Crystal  Symmetry  Case  Theory  Remark  Result  lab value
Zn2TiO4  P4322, No. 95  -  HSE  doubtful: it includes the strain energy of another functional's geometry  heat of formation -2.28 eV per atom  formation enthalpy = -2.4427 eV/atom (tetragonal, 298 K)
La4Sb3O4  C2, No. 5  point defect V_Sb[0] (8-fold site), 33-atom cell  GGA-PBEsol  doubtful: the average over energy may be far from the value at the Fermi level itself, and can even change the other way  DOS within ~0.4 eV of EF 0.184 states/eV per atom  -
Zr3Rh2PdAl3  P31m, No. 157  point defect Co_Rh, 1 in 6  r2SCAN-L  -  DOS within ~0.4 eV of EF 0.505 states/eV per atom  -
SrCuSb  P63/mmc, No. 194  -  PET-OMat-S (machine-learned potential)  -  isotropic shear modulus μ (Hill approximation) 31.49 GPa; Young's modulus E in the Hill approximation 77.20 GPa; νH 0.226; longitudinal sound velocity vl (polycrystalline) 3.941 km s⁻¹; S-wave velocity of the polycrystalline material 2.345 km s⁻¹; Debye characteristic temperature from elastic data 259.7 K  shear modulus = 35 GPa (polycrystal, 99% dense, 295 K, sing-around ultrasonics), Young's modulus = 85 GPa (polycrystal, 99% dense, 295 K, sing-around ultrasonics), longitudinal speed of sound = 4.24 km/s (at room temperature, by ultrasonic pulses, on a polycrystal), transverse speed of sound = 2.5 km/s (polycrystal, 295 K, ultrasonic pulse), Debye temperature = 279 K (polycrystal, from elastic constants, from room-temperature ultrasonic sound velocities)
(110)-oriented NiCu4 surface  I4/m, No. 87  11.9 Å film  GGA-PBEsol  -  electron work function 4.53 eV  -
Cs3Ag3As2  R-3m, No. 166  -  PET-OMat-S+D3(BJ) (machine-learned potential)  -  elastic stiffness coefficient c44 4.03 GPa; max. Γ phonon freq. (computed cell) 227.8 cm-1; νH 0.384; longitudinal sound velocity vl (polycrystalline) 2.138 km s⁻¹; S-wave velocity of the polycrystalline material 0.927 km s⁻¹; Debye characteristic temperature from elastic data 97.57 K  -
Sc6SiS5  C2/m, No. 12  -  GGA-PBEsol  without LO-TO splitting  ω_max(Γ) 383 cm-1  -
Fe8Co2Ni5Pt  C2/m  far pair  r2SCAN+rVV10  doubtful: it includes the strain energy of another functional's geometry  pairwise interaction energy ΔE_int (positive = repulsive) -0.018 eV  -
(11-20)-oriented CoPt2Pd surface  R-3m, No. 166  6.8 Å film  GGA-PBEsol  -  ⟨dNN⟩ 2.541 Å; film thickness (nucleus to nucleus) 5.413 Å; shortest interatomic contact 2.377 Å  -
(110)-oriented Ti5Pd3 surface  P4/mmm, No. 123  4.1 Å film  r²SCAN  -  DOS within ~0.2 eV of EF 1.426 states/eV per atom  -
ZrW2O8  -  point defect N_O (1-fold site) in a sheet, 1 in 24  HSE  -  ionization energy 8.71 eV  -
TiPtCu4  F-43m  Ta substituting for Ti, 1 in 4  PBEsol+DMFT  -  largest long-lived d-shell local moment in the paramagnetic state 0.099 μB; largest unscreened (instantaneous) d-shell local moment 1.647 μB  -